According to r²SCAN, orthorhombic BaSi₂P₂ON₆ in Pmn2₁, #31 has a cell volume per atom of 12 Å3/atom.

According to the study of a defect (r2SCAN, against HSE06's band edges), interstitial H in tetragonal CsPb₂Cl₅ in I4/mcm, #140 has a defect formation enthalpy at mid-gap EF under the growth conditions most favourable to the defect of 1.55 eV.

According to r2SCAN+rVV10, the cubic SrPd₃O₄(1 1 1) surface in Pm3̄n, #223 has a specific surface energy of 1.8 J/m2.

At the r2SCAN solubilities by mass action, with pair-diffusion equations level, Ga-doped Ge (60 nm, 3×10²⁰ cm⁻³) on Sb-doped Ge (1×10¹⁷ cm⁻³) annealed for 200 s at 700 °C shows an active dopant concentration at the surface of 29.9 10¹⁹ cm⁻³.

According to GGA-PBE, hexagonal ScNbN₂ in P6₃/mmc, #194 has a crystallographic density Dx of 6.33 g/cc, an E_hull (compound itself excluded from the hull) of -124 meV per atom, an E_coh per atom of 7.06 eV/atom and a N(EF) of 0.00 per eV per atom.

According to r²SCAN, Rb2Li3InS4 in Pmc21 has a total magnetic moment per atom of 0.0 μB per atom.

According to GGA-PBE, the (101) surface of BaYPb in Pnma has a specific surface energy of 0.4 J/m2.

At the r2SCAN+rVV10 level, orthorhombic SrNbO₂N in Ima2, #46 shows a total magnetic moment per atom of 0.0 μB per atom.

According to r2SCAN+rVV10, rhombohedral HgCd₂Cl₆ in R3̄m, #166 has a cell volume per atom of 25 Å3/atom.

According to r²SCAN, monoclinic NpGeAs in P2₁/m, #11 has a total magnetic moment per atom of 1.3 μB per atom.

At the r2SCAN level, GaN doped to 10^15.5 cm⁻³ with magnesium and grown at 750 °C with the anion chemical potential a fraction 1 of the way from the anion-poor to the anion-rich limit shows a Fermi energy at room temperature of 0.273 eV.

At the r2SCAN level, cubic BN, doped with 10^18.5 cm⁻³ Be, grown at 1600 °C with anion share 1 shows a supersaturation in energy terms of -0.835 eV.

According to GGA-PBE, H2N–Si–O–Si(O)–H dimers at +1.5% strain has a strain and crowding energy E_strain+crowding of 0.50 eV per dimer.

According to r2SCAN+rVV10, LiNbCl6 in R-3 has a formation energy per atom of -1.7 eV/atom.

At the r²SCAN level, monoclinic BaThB₂C₂ in C2/m, #12 shows a cell volume per atom of 18 Å3/atom.

At the GGA-PBEsol level, germanium (111) functionalized with a 2:1 mixed monolayer of CF₃ and arsenic (remark: counted from the hydrogen-terminated face) shows an induced surface stress Δσs of 0.430 N/m.

Measurements on Mo2B (I4/mcm) find a band gap of 0 eV (a metal, no gap). At the GGA-PBE level, tetragonal Mo2B in I4/mcm shows a computed band gap Eg of 0.0 eV.

According to r²SCAN, tetragonal Mg₂Ir₂Al in I4/mmm, #139 has a crystallographic density Dx of 9.98 g/cc, an E_hull (compound itself excluded from the hull) of 19 meV per atom, an E_coh per atom of 4.91 eV/atom and a N(EF) of 0.17 per eV per atom.

At the r2SCAN+rVV10 level, rhombohedral KAgPtCl₆ in R3, #146 shows a crystallographic density Dx of 4.04 g/cc, an E_hull (compound itself excluded from the hull) of 82 meV per atom and an E_coh per atom of 3.05 eV/atom.

At the r2SCAN+rVV10 level, cubic Ba₂MgSeO₆ in Fm3̄m, #225 shows a formation energy per atom of -2.3 eV/atom.

When AgGaGeS4 (orthorhombic Fdd2) is measured, the band gap is 2.84 eV (300 K). According to G0W0@r2SCAN, tetragonal AgGaGeS₄ in I4̄, #82 has a computed fundamental band gap from G₀W₀ of 3.31 eV.

According to GGA-PBEsol, orthorhombic CoPt₄CuAl₂ in Amm2, #38 has a cell volume per atom of 14 Å3/atom.

According to learned potential, on a structure that it relaxed and DFT didn't, the (0001) surface of Ca4Cu3P3 in R3m has a N adsorption energy from a machine-learned potential (structure relaxed with the same potential) of -0.51 eV.

Measurements on Cu3SbS4 (I-42m) find a band gap of 0.74 eV (famatinite, 298 K). According to HSE, famatinite (Cu₃SbS₄) has a computed band gap Eg of 0.4 eV.